Simulation summary

anti-K2NiF4-type Sr4Sb2O by SevenNet-l3i5+D3(BJ) (machine-learned potential) => E_form -1.64 eV per atom
CsH2SbO4 (P21) by PBE => bulk modulus B0 15 GPa
Sn3S2Te3Se, two-dimensional (2D) nanosheet by LDA (remark: doubtful) => ionization energy 5.54 eV
Al3GaAsSb3 (Cm, #8), (100) in-plane biaxial strain of +1% by PBE+D3(BJ) => me* 0.05 m_0
Li5NiF8 (C2/m) by PBE+U => magnetic moment 0.21 Bohr magnetons per atom
double perovskite RuLa2LiO6, (010) in-plane biaxial strain of -0.75% by PBE => magnetic moment 0.30 Bohr magnetons per atom
AuCu3-type YIn3 (Pm-3m) by LDA => mean atomic volume 22.9 A^3/atom; vs measured: volume 24.33 Å³/atom (diffraction)
IrAuGe2 (Pmn21) by PBE => mean atomic volume 17.3 A^3/atom
hafnium vanadium sulfide HfVS4, two-dimensional (2D) nanosheet, biaxially strained in plane by +4% by PBE => magnetic moment 0.17 Bohr magnetons per atom
scandium indium aluminum nitride Sc2InAlN4 (Pmmm, #47), (001) in-plane biaxial strain of -1.5% by PBE => lattice parameter a 3.083 Å, lattice parameter b 4.444 Å, lattice constant c 6.383 Å, crystallographic density Dx 5.463 g cm⁻³, mean nearest-neighbour distance 2.153 Å, shortest center-to-vertex distance in the N coordination polyhedron 2.081 Å
sodium mercury iodide Na2HgI4 (I-4, #82), (001) in-plane biaxial strain of -1% by HSE06@PBE => calculated band gap 3.21 eV
TiSi2O6 (C2, #5), (001) in-plane biaxial strain of -0.75% by PBE => lowest optical phonon frequency at Γ (imaginary shown as negative) 75.25 cm-1
gallium oxide Ga6O (R-3m, #166) by MACE-MPA-0 (machine-learned potential) => bulk modulus B0 41 GPa
AlSb (aluminium antimonide) (R-3m, #166) by PBEsol => mean atomic volume 22.2 A^3/atom; vs measured: AlSb (F-43m): volume 28.86 Å³/atom (diffraction)
Ge3Si (R3m, #160) by PBEsol (remark: without LO-TO splitting) => maximum zone-center phonon frequency (no LO-TO splitting) 392 cm-1
lanthanum yttrium aluminum oxide LaYAl2O6 (P4/mmm, #123), [110], [001] shear strain component = +1.5% by r²SCAN => me* 0.52 m_0
Na2WO4 (sodium wolframate) (Cmcm, #63) by PBE => calculated band gap 4.48 eV
strontium titanium ruthenium oxide Sr2TiRuO6 (I4/m, #87), (100) in-plane biaxial strain of -3.6% by PBE => lattice constant c 7.636 Å, crystallographic density Dx 5.924 g cm⁻³, mean nearest-neighbour distance 2.081 Å, shortest center-to-vertex distance in the O coordination polyhedron 1.891 Å, distance from oxygen to the furthest atom in its first coordination sphere 1.976 Å, lattice strain perpendicular to the (100) planes 3.047 %
Cs4AgInH8 (Cmmm) by PBE => lattice parameter a 8.860 Å, lattice parameter b 8.913 Å, lattice constant c 9.781 Å, crystallographic density Dx 3.278 g cm⁻³, mean nearest-neighbour distance 2.196 Å
intermetallic Mg2Bi (P-6m2, #187) by PBE => E_form -0.01 eV per atom
LaNiBN (P4/nmm), +0.8% biaxial strain in the (110) plane by r²SCAN => N(E) within ~0.2 eV of EF 0.438 states/eV per atom, strain energy per atom 1.402 meV/atom, average in-plane normal stress (+ tensile, − compressive) 2.228 GPa
ZrPt2NiSi4 (Pm), -2.4% uniaxial strain along [001] by PET-OMat-S (machine-learned potential) => strain energy per atom 1.915 meV/atom, axial stress under uniaxial loading (tensile positive) -1.649 GPa
cadmium tin oxide CdSnO2 (P4/nmm, #129), P = 0.5 GPa by LDA => calculated band gap 1.05 eV
Al2BaB2O7 (R32, #155), (0001) in-plane biaxial strain of +3% by CHGNet 0.3.0 (machine-learned potential) => mean atomic volume 15.7 A^3/atom